| Formula | Space group | System | Method | Remark | Result | measured |
|---|---|---|---|---|---|---|
| Rh5Cd | P4/mmm | - | GGA-PBEsol | without LO-TO splitting | highest phonon wavenumber at q = 0 (without LO–TO splitting) 240 cm^-1 | - |
| AlCuNiSr | R3m | - | GGA-PBEsol | - | mean density of states in a window of roughly ±0.2 eV centred on E_F 0.546 states/eV per atom; average band velocity magnitude at E_F 5.516 10⁵ m/s; G_VRH 30.36 GPa; VRH Young's modulus 78.62 GPa; elastic constant C11 148.2 GPa; elastic constant C12 59.24 GPa | - |
| stannite CdCu2SiTe4 | I-42m | - | DFT-LDA | doubtful: it includes the strain energy of another functional's geometry | ΔE_f -0.08 eV/atom | - |
| AlZn2PdLa | Imm2 | - | PBEsol+U+SOC | - | mean density of states in a window of roughly ±0.2 eV centred on E_F 0.677 states/eV per atom | - |
| C49 HfSi2 | Cmcm | - | GGA-PBEsol | - | mean density of states in a window of roughly ±0.2 eV centred on E_F 0.233 states/eV per atom | - |
| ZnO | F-43m | -2.4% uniaxial strain along [110] | DD-RSH-CAM | - | theoretical energy gap 3.73 eV | unstrained ZnO (zinc blende, F-43m): band gap = 3.27 eV |
| ordered Ga0.5Al0.5Sb | P2/m | - | r²SCAN | - | V/N 29.6 Å³/atom | - |
| Zn2Si | Fm-3m | (001)-plane biaxial strain: +1% | PET-MAD-S 1.6 (machine-learned potential) | - | lowest optical phonon frequency at Γ (imaginary shown as negative) 124.7 cm^-1 | - |
| Fr2YInI6 | Fm-3m | - | r²SCAN+D3(BJ)-ATM | - | V/N 49.8 Å³/atom | - |
| ZrSi2 | I4/mmm | - | GGA-PBEsol | - | V/N 16.1 Å³/atom | ZrSi2 (Cmcm): volume = 16.79 Å³/atom (diffraction) |
| CrCo8 | I4/mmm | - | GGA-PBEsol | doubtful | elastic constant C13 182.9 GPa; elastic constant C33 327.8 GPa; elastic constant C44 185.6 GPa; maximum local spin moment 1.616 μ_B; Voigt-Reuss-Hill Poisson ratio ν_VRH 0.266; longitudinal acoustic velocity (polycrystalline average) 6.535 km/s | - |
| PbCd3S3Te | P3m1 | - | GGA-PBEsol | - | V/N 29.2 Å³/atom | - |